Ca2LiP (P6_3/mmc) by HSE06 => theoretical band gap E_g 0.00 eV
BaKSb (P-62m) by r2SCAN+rVV10 => volumetric mass density 4.11 g/cc, ΔE vs. competing phases 60 meV per atom, cohesive energy of the solid 2.95 eV atom⁻¹
TaO2Cl (P21/m) by r2SCAN+rVV10 => volumetric mass density 5.73 g/cc, cohesive energy of the solid 6.51 eV atom⁻¹
HfNbNi6 (P-6m2) by r2SCAN => shear modulus G 89 GPa, Young's modulus E 234 GPa
FIPb (P4/nmm) by HSE06 with spin-orbit coupling => theoretical band gap E_g 2.23 eV
Li2CdSnS4 (Pmn21) by HSEsol => total magnetic moment per atom 0.00 μB per atom
Li4O5Te (P-1) by HSE06 => cell volume per atom 9.1 Å³ per atom; vs experimental value: volume 9.12 Å³/atom (diffraction)
EuF6Si (R-3m), gap: HSE06, wavelength: 589, thickness: 500 by r2SCAN => theoretical E_P at the smallest direct gap 0.00 eV
CaCu3Sn4O12 (Im-3) by r2SCAN => cell volume per atom 11.2 Å³ per atom
NaBa2As (R-3m) by r2SCAN => theoretical band gap E_g 0.00 eV
AgHoSe2 (I4_1md) by HSE06 (remark: 4f levels left out) => theoretical band gap E_g 1.42 eV
AuSCl (P21/m) by HSE06+D3 => theoretical band gap E_g 0.90 eV
Mg2N4Os (I-42d) by HSE06 => theoretical min. direct gap 1.80 eV
CsO2Tl (I-42d) by HSE06+D3 => theoretical band gap E_g 1.89 eV
BrLiO3 (Pnma) by G₀W₀@r2SCAN, before the exciton => one-shot GW bandgap before subtracting the exciton binding energy 7.12 eV
O8Ra4SrU (C2/m) by r2SCAN => volumetric mass density 8.00 g/cc, ΔE vs. competing phases 16 meV per atom, cohesive energy of the solid 5.61 eV atom⁻¹